Calculated properties

MVS gives TaCo2Al (Fm-3m) a net magnetic moment μ of 0.50 μB/atom. As measured, it has a saturation moment per atom of 0.375 μB (L2_1). PET-OMat-S (machine-learned potential) predicts that Ga3AlAsSb3 (P3m1) ((0001)-plane biaxial strain: +2%) has a total energy per atom referenced to zero strain of 7.268 meV/atom and a mean biaxial stress (tension positive) of 1.987 GPa. DFT-r2SCAN gives MnRhCoGe (F-43m) (+2% uniaxial strain along [111]) an atomic volume of 12.9 Å^3/atom. HSE06+D3 gives C8H6N2O2S4 (P-1) (at 3 GPa) a cell parameter a of 4.523 Å, a b-axis length of 5.410 Å, a lattice parameter c of 9.869 Å, a density of 2.028 g/cc, a mean NN distance of 1.290 Å and a shortest center-to-vertex distance in the N coordination polyhedron of 1.362 Å. In experiments on C8H6N2O2S4 (P-1), a = 4.733, b = 5.627, c = 10.879 Å (single crystal, 298 K, single-crystal X-ray diffraction, on the paper's own axes). PET-OMat-S (machine-learned potential) gives BaYCuNiO5 (P4mm) an atomic volume of 12.8 Å^3/atom. DFT-HSE06 predicts that SnPb4Se2Te3 (I4mm) has a theoretical bandgap energy of 0.48 eV. DFT-PBEsol gives Cu2MnSc (P4/mmm) an E_form of 0.03 eV/atom. rev-vdW-DF2 gives Mo2ZrO8 (C2/m) (+1.6% uniaxial strain parallel to [001]) a total energy per atom referenced to zero strain of -0.271 meV/atom and a longitudinal stress in uniaxial tension (+) or compression (−) of 0.087 GPa. SOGGA11 predicts that LiSrHfNbO6 (F-43m) (remark: doubtful) has a hole eff. mass (directional harmonic avg.) of 1.614 m₀. DFT-r2SCAN predicts that AlNi5 (P4/mmm) (remark: doubtful: the cell is unstable against strain in DFT) has an elastic stiffness constant C11 of 174.0 GPa, an elastic stiffness constant C12 of 232.7 GPa, an elastic stiffness constant C13 of 178.6 GPa, an elastic stiffness constant C33 of 275.0 GPa and an elastic stiffness constant C44 of 138.1 GPa. DFT-PBEsol gives BSiPN4 (R3) an atomic volume of 11.8 Å^3/atom. Stillinger-Weber (force field) predicts that 15R-ZnS (+4.5% biaxial strain in (0001), no Poisson relaxation) has a total energy per atom referenced to zero strain of 39.62 meV/atom and a mean biaxial stress (tension positive) of 7.133 GPa. SevenNet-0 (machine-learned potential) predicts that FeCo2Ni9 (P4/mmm) has an atomic volume of 10.9 Å^3/atom. DFT-r2SCAN predicts that KBe2F5 (C2) (-1% uniaxial strain along [001]) has a total energy per atom referenced to zero strain of 0.272 meV/atom and a longitudinal stress in uniaxial tension (+) or compression (−) of -0.244 GPa. MN15-L gives HgCdMg4Te6 (P1) a hole eff. mass (directional harmonic avg.) of 0.387 m₀. DFT-r2SCAN gives Al4GaAs4Sb (I-4m2) an elastic stiffness constant C13 of 51.17 GPa, an elastic stiffness constant C33 of 108.6 GPa, an elastic stiffness constant C44 of 53.21 GPa, a Poisson's ratio (Hill) of 0.252, an empirical-model Hv of 6.330 GPa and a longitudinal acoustic velocity (polycrystalline average) of 5.532 km s⁻¹.